formula, symmetry, case, method, remark, result
orthorhombic Ba2ZnBi2, Ibam, -, HSE06 hybrid DFT, -, theoretical band gap Eg 0.55 eV
rhombohedral potassium hexafluoroarsenate(V), R-3, -, r2SCAN meta-GGA, -, heat of formation -2.65 eV per atom
"Si: silicon with 1 Cu and 2 H added, and 1 Si removed, in charge state −1, structure f639f9", -, -, our DFT code (PBEsol), -, energy change from the start 0.00 eV
orthorhombic CuBS2, Pna2_1, -, r2SCAN meta-GGA, -, volume 14.1 Å^3/atom
trigonal TaIrTe2, P3m1, -, r2SCAN+rVV10, -, minimum site-exchange energy of two unlike atoms 4.72 eV
"HfO2: monoclinic HfO2 with 2 Ta added, and 2 Hf and 1 O removed, in charge state +2, structure e92844", -, -, r2SCAN meta-GGA, -, energy change from the start -0.34 eV
Ag-doped CdTe (10^19.5 cm⁻³) grown at 900 °C with an anion share of 1, -, -, HSE (33% exact exchange) defect energies in mass action, "in holes, at the solubility limit", common logarithm of the doping limit per cubic centimetre 19.53
Al2O2Te, Cmmm, -, r2SCAN meta-GGA, -, heat of formation -1.88 eV per atom
tetragonal Os2IrB2, I4/mmm, -, DFT-LDA, -, heat of formation -0.04 eV per atom
LuYF6, P-6, -, "an estimate of Ce³⁺'s light (PBEsol ΔSCF and a learned potential's force constants, scaled to measurement)", -, predicted energy of the 5d–4f luminescence of Ce³⁺ 5.02 eV
Na-doped CuI (10^16.5 cm⁻³) grown at 190 °C with an anion share of 0.75, -, -, VASP (PBEsol with hybrid band edges), -, log10 hole carrier concentration (cm-3) 18.59; log10 of the number of compensating elementary charges per cm³ 16.27; log10 of the solubility limit in cm⁻³ 15.54; chemical-potential supersaturation 0.0883 eV
4H-SiC crystal grown at 1400 °C (anion share 1) with Al incorporated at 10^17.9 cm⁻³, -, -, HSE06 defect energies in mass action, -, log10 hole carrier concentration (cm-3) 16.98; chemical-potential supersaturation -0.745 eV
orthorhombic CsRbSn2I5Cl, Pmc2_1, -, r2SCAN meta-GGA, -, heat of formation -1.14 eV per atom
ReOs3B4, P-6m2, interstitial H, DFT (PBEsol), -, binding energy Eb of one inserted H atom -1.05 eV; change in cell volume induced by one extra hydrogen atom 2.5 Å^3; change in total magnetic moment of the cell on adding one H atom 0.00 μ_B
orthorhombic Ba2ScGaO5, Cmcm, -, r2SCAN meta-GGA, -, theoretical Eg (direct) 3.83 eV
orthorhombic CsErZnSe3, Cmcm, -, r2SCAN+rVV10, 4f moments left out, total magnetic moment per atom 0.00 Bohr magnetons per atom
Li2CdCl4, I-42m, no spin, r2SCAN meta-GGA, -, volume 24.7 Å^3/atom
La2RhSi2, C2/m, (20-1) surface, r2SCAN meta-GGA, -, E_vac − EF 2.20 eV
TiP-type HfAs, -, (10-10)-oriented surface, r2SCAN meta-GGA, -, surface energy σ 1.20 J/m²
tetragonal BiMgSbO6, P4_2nm, -, r2SCAN meta-GGA, -, D_calc 6.96 g/cm3; E_compound − E_competing phases 13 meV per atom; E_coh per atom 4.29 eV per atom
orthorhombic HfSnO4, Pmn2_1, -, r2SCAN+rVV10, -, electron density-of-states effective mass 0.39 m_0; lightest principal electron mass 0.35 m_0; maximum directional electron effective mass 0.50 m_0; interband spacing to the next-higher band at the electron band edge 1.50 eV; hole density-of-states effective mass 1.75 m_0; effective hole mass mh* along the direction of smallest mass 1.66 m_0
Mg2Pd3Ga2Sn2, P3m1, -, DFT-LDA, -, total magnetic moment per atom 0.00 Bohr magnetons per atom
Ca11Te9Br4, C2/m, -, "the study of doping limits (r2SCAN+rVV10, against HSE06's band edges)", -, p-type pinning energy relative to the VBM 0.48 eV; CBM energy minus n-type Fermi-level pinning energy -0.71 eV; larger of the n-type and p-type doping limits 0.48 eV
⅔ CN + ⅓ H on the C face of 3C-SiC(111) at +0.8% strain, -, -, DFT (PBEsol), counted from the hydrogen-terminated face, change in surface stress (Δf) -0.765 N/m
PbSiF8, C2/m, (100) surface, "HSE06, with the vacuum from r2SCAN+rVV10", -, ionization energy (HSE06) 11.85 eV; HSE06 electron affinity of the most stable surface 6.92 eV
SrCuC, C2/m, -, r2SCAN meta-GGA, -, volume 20.5 Å^3/atom
Ba2Hf5Be12, R-3m, (0001) surface, r2SCAN meta-GGA, -, surface energy σ 0.30 J/m²
trigonal CsTa3Se6, P31m, -, DFT (PBE), -, heat of formation -0.88 eV per atom
tetragonal Ni2Ir2Pt, I4/mmm, -, r2SCAN meta-GGA, -, heat of formation -0.03 eV per atom
orthorhombic CaCu2, Imma, -, r2SCAN meta-GGA, -, heat of formation -0.09 eV per atom
orthorhombic ThPt, Cmcm, (010)-oriented surface, r2SCAN meta-GGA, "on (010), nearest to Pt and Th", final-state energy for CH4 dissociation onto adjacent sites (r2SCAN) -0.13 eV
vacancy-ordered double perovskite Rb2TeBr6, Fm-3m, interstitial H, "the study of a defect (r2SCAN+rVV10, against HSE06's band edges)", -, "energy of formation of the defect with the Fermi energy at the gap centre, in the growth limit that favours it 1.59 eV; formation energy of interstitial H⁺ with the Fermi level at the valence band maximum 0.37 eV"